We ran PET-OMAD-S (machine-learned potential) on Ga2CaAs2 in #166 (uniaxially strained by +2% along [11-20], zero transverse strain) (remark: without LO-TO splitting) and found that its top zone-centre optical mode is 267 1/cm.
When AgCuAl2 in Cm is calculated with EAM (force field) (remark: doubtful: it relaxed to a cell whose proportions differ from the given one's by over 8%), the lowest zone-center optical phonon frequency (negative if imaginary) is 93.71 1/cm.
When a free-standing 2D crystal of InSbSe3 is calculated with HSE06 hybrid DFT, the calculated Eg is 1.21 eV.
When HfTi2BaO6 in #146 is calculated with DFT (PBE) (remark: doubtful), the enthalpy of formation is -2.97 eV/atom.
We ran DFT (PBE) on Hf7Sr in #25 ((001) in-plane biaxial strain of +2.25%, no out-of-plane cell relaxation) and found that its density of states within about 0.2 eV of the Fermi energy is 0.912 states/eV per atom, its elastic strain energy is 14.55 meV per atom and its avg. in-plane stress (+ = tension) is 4.053 GPa.
When O3-NaScO2 in R-3m (+1.5% biaxial strain in the (0001) plane) is calculated with GW (G0W0 from PBEsol), the calculated lowest direct bandgap is 6.790 eV.
We ran DFT (PBEsol) on CuZr in Pm-3m and found that its cell volume per atom is 16.8 Å³/atom.
We ran r2SCAN meta-GGA on GaTi2 in #194 and found that its density of states within about 0.2 eV of the Fermi energy is 1.065 states/eV per atom.
We ran MACE-MPA-0 (machine-learned potential) on Mn2LaGe2C in #123 and found that its cell volume per atom is 15.2 Å³/atom.
When a free-standing 2D crystal of GeSb2Se2Te2 is calculated with rVV10, the calculated Eg is 0.35 eV.
We ran DFT (PBE) on CuLiS in #194 ((0001) in-plane biaxial strain of +3%, no out-of-plane cell relaxation) (remark: without LO-TO splitting) and found that its top zone-centre optical mode is 331 1/cm.
When Al3ScCd2O8 in #166 is calculated with DFT (PBE), the calculated lowest direct bandgap is 2.552 eV.
We ran TPSS on SnSi5C6 in P3m1 (remark: doubtful: it includes the strain energy of another functional's geometry) and found that its enthalpy of formation is -0.09 eV/atom.
When Mn2CoFeB4 in #6 is calculated with r2SCAN meta-GGA (remark: doubtful: it includes the strain energy of another functional's geometry), the enthalpy of formation is -0.32 eV/atom.
When a sheet of NiO (+1.5% biaxial strain in its plane) is calculated with rigid-ion Morse (force field), the elastic strain energy is 9.044 meV per atom and the mean in-plane 2D stress (positive = tensile) is 2.298 N/m.
When GaNi2Sb in #31 is calculated with DFT (PBEsol), the cell volume per atom is 14.8 Å³/atom.
When Ta3Sb2 in #166 (constrained to the V3Sb2 lattice) is calculated with DFT (PBEsol), the density of states within about 0.2 eV of the Fermi energy is 0.592 states/eV per atom.
When MoWTaN3 in #156 is calculated with DFT (PBE), the lattice constant a is 2.907 Å, the lattice parameter c is 8.632 Å, the mass per unit volume is 13.22 g/cc, the mean nearest-neighbour distance is 2.196 Å, the minimum first-shell coordination distance d_min of Mo is 2.224 Å and the maximum distance from Mo to its first-shell neighbors is 2.228 Å.
We ran r2SCAN meta-GGA on Pd3As in #82 ((001) biaxial strain, ε = -2%) and found that its εzz (z normal to the (001) plane) is 3.138 %.
We ran DFT-LDA on a free-standing 2D crystal of InB2N3 (+0.75% in-plane uniaxial strain perpendicular to the shortest lattice vector) and found that its VBM depth below vacuum is 5.54 eV.
When NbW3Se8 in P-6m2 (+3% biaxial strain in the (0001) plane, other dimensions held) is calculated with rVV10, the density of states within about 0.4 eV of the Fermi energy is 0.245 states/eV per atom, the elastic strain energy is 23.47 meV per atom and the avg. in-plane stress (+ = tension) is 5.414 GPa.
When sodium hexafluoroscandate in #225 (constrained to the Na3AlF6 lattice) is calculated with DFT (PBEsol) (remark: doubtful: a control may not isolate what it is meant to, or may not be quite as described), the hole effective mass mh* harmonically averaged over directions is 3.185 m_0.
When WTiO4 in #65 ((001) biaxial strain, ε = -1.2%) is calculated with CHGNet 0.3.0 (machine-learned potential) (remark: doubtful: it relaxed to a cell whose proportions differ from the given one's by over 8%), the cell volume per atom is 11.4 Å³/atom.
We ran GFN1-xTB (tight binding) on zinc blende indium monophosphide ((001) biaxial strain, ε = +1%) (remark: without LO-TO splitting) and found that its top zone-centre optical mode is 329 1/cm. Experimentally, unstrained InP (zinc blende, F-43m) has a highest zone-centre phonon of 302 cm⁻¹ (confocal micro-Raman).
We ran SevenNet-l3i5 (machine-learned potential) on L12 PtFe3 and found that its G_VRH is 30.26 GPa, its modulus of elasticity (Hill average) is 85.42 GPa, its elastic stiffness coefficient c11 is 175.2 GPa, its elastic stiffness coefficient c12 is 153.4 GPa, its elastic stiffness coefficient c44 is 58.10 GPa and its polycrystalline Poisson's ratio ν (Hill average) is 0.411.
We ran DFT (PBEsol) on NbHfCN in #123 ((001) biaxial strain, ε = +1%) and found that its lattice constant a is 3.183 Å, its lattice parameter c is 4.493 Å, its mass per unit volume is 10.85 g/cc, its mean nearest-neighbour distance is 2.246 Å, its minimum first-shell coordination distance d_min of N is 2.246 Å and its maximum distance from N to its first-shell neighbors is 2.251 Å.
When In2PtLi in #225 is calculated with DFT (PBE), the cell volume per atom is 18.1 Å³/atom.
When Cu3Au-type InPt3 is calculated with DFT-LDA (remark: doubtful), the density of states within about 0.2 eV of the Fermi energy is 0.737 states/eV per atom.
We ran DFT (PBEsol) on monoclinic HfO2 in P21/c (at 3 GPa) (remark: without LO-TO splitting) and found that its top zone-centre optical mode is 776 1/cm. In experiments on HfO2 (P21/c) at ambient pressure, the highest zone-centre phonon is 773 cm⁻¹ (Raman scattering).
When ordered GeZr0.5Ti0.5O3 in #99 is calculated with LAK, the conduction-band effective mass is 0.42 m_0.
When ordered Hf0.5Ti0.5O2 in #119 is calculated with HSE06 hybrid DFT, the calculated Eg is 3.65 eV. Experiment gives Hf0.5Ti0.5O2 (orthorhombic, Pbcn) an optical gap of 3.42 eV (film, annealed, indirect allowed transition, XPS Hf:Ti 0.38:0.62, optical absorption).
We ran SCAN on CuSn3O4 in P4mm (+1% biaxial strain in the (001) plane) and found that its density of states within about 0.2 eV of the Fermi energy is 0.203 states/eV per atom.